First-principles data

NbTi3Si2Ge2 [Pmmm], -2% uniaxial strain along [001]
functional: PET-OMAD-S (machine-learned potential)
average volume per atom: 15.2 A^3/atom

Al5BN6 [P3m1, #156], 2.5 GPa
functional: r2SCAN
average volume per atom: 9.6 A^3/atom

BTaC2 [P3m1]
functional: PET-OMat-S (machine-learned potential)
average volume per atom: 10.5 A^3/atom

Ge6PbSi5 [P3m1, #156]
functional: PBEsol
average volume per atom: 23.4 A^3/atom

PbBr2 [Cmce], +3% biaxial strain in the (001) plane
functional: rev-vdW-DF2
average volume per atom: 37.1 A^3/atom
experimental value: unstrained PbBr2 (Pnma): volume 30.34 Å³/atom (diffraction)

ZrTiO4 [P2/c], +2% biaxial strain in the (010) plane
functional: MACE-MPA-0 (machine-learned potential)
average volume per atom: 13.6 A^3/atom

R8 Sn [R-3, #148]
functional: PBE
average volume per atom: 32.1 A^3/atom
experimental value: Sn (I41/amd): volume 27.05 Å³/atom (diffraction)

Mo2Co [Fm-3m], at 5 GPa
functional: EAM (force field)
average volume per atom: 16.6 A^3/atom

N5Nb2Ti3 [Immm, #71]
functional: PET-OMat-S (machine-learned potential)
average volume per atom: 10.2 A^3/atom

D022 Pd3Ta [I4/mmm, #139]
functional: MACE-MPA-0 (machine-learned potential)
average volume per atom: 15.5 A^3/atom
experimental value: volume 15.01 Å³/atom (diffraction)

W2NbCrN4 [P3m1], +2% biaxial strain in the (0001) plane
functional: r2SCAN+rVV10
average volume per atom: 10.0 A^3/atom

Ag2S [Fm-3m]
functional: PET-OMat-S (machine-learned potential)
average volume per atom: 20.3 A^3/atom
experimental value: Ag2S (P21/c): volume 18.90 Å³/atom (diffraction)

R8 Si [R-3], +1% biaxial strain in the (0001) plane
functional: spline MEAM (force field)
remark: doubtful: this method may have relaxed the cell to another structure than the given one
average volume per atom: 17.5 A^3/atom
experimental value: unstrained Si (Fd-3m): volume 20.02 Å³/atom (diffraction)

SrAl4O7 [C2/c], -3.6% uniaxial strain along [100]
functional: rigid-ion Morse (force field)
average volume per atom: 12.4 A^3/atom
experimental value: unstrained SrAl4O7 (C2/c): volume 13.03 Å³/atom (diffraction)

H2KO3PS [Cm, #8]
functional: PBEsol
average volume per atom: 14.1 A^3/atom
experimental value: volume 14.40 Å³/atom (293 K, diffraction)

O4SeZn [Cmcm, #63]
functional: RPBE
average volume per atom: 13.3 A^3/atom

Ge15Si [Pm]
functional: Tersoff (force field)
average volume per atom: 22.5 A^3/atom

ordered GeSe0.5S0.5 [Pmc21, #26], (001) biaxial strain, ε = -1.2%
functional: rev-vdW-DF2
average volume per atom: 21.9 A^3/atom

Zr2TiVSi8 [P2]
functional: PBEsol
average volume per atom: 14.7 A^3/atom

ordered Hf0.5Zr0.5 [P-6m2, #187], (0001) biaxial strain, ε = +1%
functional: revPBE
average volume per atom: 23.7 A^3/atom

alpha-Al2O3 [R-3c, #167]
functional: RPBE
average volume per atom: 8.9 A^3/atom
experimental value: volume 8.50 Å³/atom (diffraction)

GeO4Ti [P-3m1, #164], uniaxial strain ε = +2.25% along [11-20]
functional: rigid-ion Morse (force field)
average volume per atom: 22.1 A^3/atom

CSiZr2 [R-3m, #166], 2 GPa
functional: LAK
average volume per atom: 16.3 A^3/atom

C2Lu2O7 [C2/m, #12]
functional: PBEsol
average volume per atom: 10.3 A^3/atom